Computed values

Formula  Space group  Case  expt.  Theory  Computed bandgap [eV]
lithium iodate  P63  +1% uniaxial strain along [0001]  unstrained LiIO3 (P63): band gap 4.37 eV (room-temperature experimental gap)  DFT-LDA  2.62